Computed values

We ran PBEsol+D3(BJ) on BaGa2Se4 (Cccm) (+0.75% biaxial strain in the (010) plane) and found that its computed smallest direct gap is 1.993 eV.
Experiment gives unstrained Mn2AlB2 (Cmmm) a band gap of 0 eV (metallic, no gap). When Mn2AlB2 MAB phase (-2% uniaxial deformation along [001]) is calculated with HISS, the computed band gap is 0.00 eV.
When orthorhombic In2Al3PAs4 (Imm2) is calculated with DFT (PBEsol), the longitudinal speed of sound in a polycrystal is 5.103 km/s, the transverse speed of sound in a polycrystal is 2.811 km/s and the elastic Debye temperature is 321.9 K.
When rhombohedral Ga5As2Sb3 (R3m) (ε_biax = +0.75% in the (0001) plane) is calculated with CHGNet 0.3.0 (machine-learned potential), the volume is 27.5 Å³/atom.